DFT-PBEsol run on orthorhombic WMoRu₅Ag (space group Amm2, no. 38) finished: volume per atom = 14.1 A^3/atom
SCAN run on trigonal InGaAlSb₃ (space group P3m1, no. 156) finished: volume per atom = 30.9 A^3/atom
DFT-r2SCAN run on AgCd2AlSe4 (space group Cm), +3% uniaxial strain along [100] finished: volume per atom = 27.0 A^3/atom
rev-vdW-DF2 run on rhombohedral HfZr₂S₃Se₃ (space group R3, no. 146), under uniaxial strain of -1.5% in the [112̄0] direction finished: volume per atom = 23.4 A^3/atom
DFT-PBEsol run on hexagonal Y₃Mn₂In₃ (space group P6̄2m, no. 189) finished: volume per atom = 22.8 A^3/atom
DFT-r2SCAN run on Si5GeC4 (space group Imm2), +1% uniaxial strain along [100] finished: volume per atom = 12.0 A^3/atom
PET-MAD-S 1.6 (machine-learned potential) run on hexagonal WC (space group P-6m2), +1.5% biaxial strain in the (11-20) plane finished: volume per atom = 10.8 A^3/atom; vs experimental value: unstrained WC (P-6m2): volume = 10.38 Å³/atom (diffraction)
rev-vdW-DF2 run on orthorhombic PbCO₃ (space group Pmmn, no. 59), at a pressure of 8 GPa finished: volume per atom = 11.2 A^3/atom; vs experimental value: PbCO3 (Pnma) at ambient pressure: volume = 13.50 Å³/atom (diffraction)
rev-vdW-DF2 run on rhombohedral HfSTe (space group R3̄m, no. 166), at a pressure of 6 GPa finished: volume per atom = 23.1 A^3/atom
DFT-PBEsol run on tetragonal Mn₂Cu₉Sb (space group P4/mmm, no. 123), at a pressure of 1.5 GPa finished: volume per atom = 12.6 A^3/atom
DFT-PBEsol run on C15 HfW2 (space group Fd-3m) finished: volume per atom = 17.9 A^3/atom; vs experimental value: volume = 18.08 Å³/atom (diffraction)
CHGNet 0.3.0 (machine-learned potential) run on rock-salt CdTe (space group Fm-3m), +0.8% uniaxial strain along [001] finished: volume per atom = 28.9 A^3/atom; vs experimental value: unstrained CdTe (F-43m): volume = 34.01 Å³/atom (diffraction)
MACE-MPA-0 (machine-learned potential) run on monoclinic LaY₂Lu₃O₉ (space group Cm, no. 8) finished: volume per atom = 13.9 A^3/atom
DFT-PBEsol run on monoclinic Ti₂W₅ (space group C2/m, no. 12), under uniaxial strain of +1.6% in the [010] direction finished: volume per atom = 15.7 A^3/atom
DFT-PBEsol run on rhombohedral NaLaZr₂O₆ (space group R3, no. 146), under uniaxial strain of -2.25% in the [11̄00] direction finished: volume per atom = 13.3 A^3/atom
PET-OMat-S (machine-learned potential) run on tetragonal NbW₄Co₅ (space group P4/mmm, no. 123) finished: volume per atom = 13.6 A^3/atom
DFT-r2SCAN run on cubic Mg₆SnSiNF (space group F4̄3m, no. 216), under uniaxial strain of -0.8% in the [111] direction finished: volume per atom = 16.3 A^3/atom
PET-OMat-S+D3(BJ) (machine-learned potential) run on triclinic C₁₂H₁₀Cl₂HgN₂O₄ (space group P1̄, no. 2), (001) in-plane biaxial strain of -4.5% finished: volume per atom = 10.6 A^3/atom; vs experimental value: unstrained C12H10Cl2HgN2O4 (P-1): volume = 11.63 Å³/atom (298 K, diffraction)
DFT-PBEsol run on orthorhombic HfRh₅ (space group Cmmm, no. 65), (001) in-plane biaxial strain of +0.5% finished: volume per atom = 14.5 A^3/atom
MACE-MPA-0 (machine-learned potential) run on Ca4HfZr3S12 (space group Pm) finished: volume per atom = 22.0 A^3/atom
DFT-r2SCAN run on monoclinic Cd₄SSe₂Te (space group P2/m, no. 10) finished: volume per atom = 23.6 A^3/atom
MS1 run on Cs5CoSeO2 (space group P4/mmm) finished: volume per atom = 37.5 A^3/atom
DFT-r2SCAN run on orthorhombic Cr₃Cu (space group Cmmm, no. 65) finished: volume per atom = 11.4 A^3/atom
PBEsol+D3 run on orthorhombic CH₄N₂O (space group P2₁2₁2, no. 18) finished: volume per atom = 7.5 A^3/atom
DFT-r2SCAN run on tetragonal LaAg₂Si₂ (space group I4/mmm, no. 139) finished: volume per atom = 19.8 A^3/atom; vs experimental value: volume = 19.63 Å³/atom (diffraction)
DFT-PBEsol run on triclinic Ga₂Al₃InN₆ (space group P1, no. 1) finished: volume per atom = 11.5 A^3/atom
DFT (LDA) run on CS2 (space group P42/mnm) finished: volume per atom = 23.0 A^3/atom
DFT-PBEsol run on monoclinic Ga₃Al₅PAs₇ (space group Pm, no. 6) finished: volume per atom = 22.5 A^3/atom
PBEsol+SOC run on hexagonal MoP (space group P6̄m2, no. 187), (112̄0) in-plane biaxial strain of +1% finished: volume per atom = 14.3 A^3/atom; vs experimental value: unstrained MoP (P-6m2): volume = 14.35 Å³/atom (diffraction)
DFT-PBEsol run on CaMg2La (space group Fm-3m) finished: volume per atom = 30.1 A^3/atom
DFT-PBEsol run on monoclinic LaBiO₄ (space group C2/c, no. 15), under uniaxial strain of -0.5% in the [010] direction finished: volume per atom = 14.6 A^3/atom
MACE-MPA-0 (machine-learned potential) run on Hf3FeRh2 (space group P4/mmm), +1.2% biaxial strain in the (001) plane finished: volume per atom = 16.9 A^3/atom